DFT results

crystal  symmetry  system  measured  functional  remark  polycrystalline longitudinal elastic wave velocity vl [km/s]  transverse wave speed cT in a polycrystalline solid [km/s]  elastic-constant Debye temperature TD [K]
cubic germanium(II) selenide  -  -  -  PBE  -  4.581  2.818  326.9
rock-salt SnTe  Fm-3m  -  longitudinal speed of sound = 3.23 km/s (298 K), transverse speed of sound = 1750 m/s (ultrasonic pulse echo), Debye temperature = 140 K (cubic)  r²SCAN  -  3.671  2.210  228.2
CsCl-type RuTi  -  -  -  PET-MAD-S 1.6 (machine-learned potential)  -  5.977  3.475  470.6
TiSiO4 (titanium orthosilicate)  F-43m  -  -  SevenNet-l3i5 (machine-learned potential)  -  8.629  3.625  442.5
B1 lanthanum monoselenide  -  -  Debye temperature = 231 K (NaCl type, calorimetric, from specific heat at helium temperatures)  MACE-MPA-0 (machine-learned potential)  -  4.164  2.257  245.9
rock-salt germanium(II) sulfide  Fm-3m  -  -  LDA  -  5.712  3.521  437.1
fcc copper  -  -  longitudinal speed of sound = 5.01 km/s (298 K), transverse speed of sound = 2.27 km/s (298 K), Debye temperature = 310 K (fcc, approximate, temperature dependent)  GFN1-xTB (tight binding)  -  3.590  1.587  221.4
Ga4SbAs3  P-43m  on the lattice of In4SbAs3  -  MACE-MPA-0 (machine-learned potential)  -  3.558  2.428  249.8
MgSr  Pm-3m  -  -  SevenNet-l3i5 (machine-learned potential)  -  3.761  1.984  198.6
V  Im-3m  -  longitudinal speed of sound = 6.017 km/s (polycrystal, ultrasonic), transverse speed of sound = 2.8 km/s (isotropic average of ultrasonic elastic constants of Katahara et al.), Debye temperature = 383 K (A2)  PET-OMat-S (machine-learned potential)  -  5.372  1.371  196.0
MnS  Fm-3m  -  Debye temperature = 299 K (NaCl type, 298 K, diffraction, X-ray Debye-Waller factors)  PET-OMat-S (machine-learned potential)  not the ground state  5.253  3.305  435.6
HgTe  F-43m  on the lattice of CdTe  unstrained HgTe (F-43m): longitudinal speed of sound = 2.76 km/s (298 K), Debye temperature = 141 K (from elastic constants, from ultrasonic elastic constants)  CHGNet 0.3.0 (machine-learned potential)  -  1.990  0.326  33.42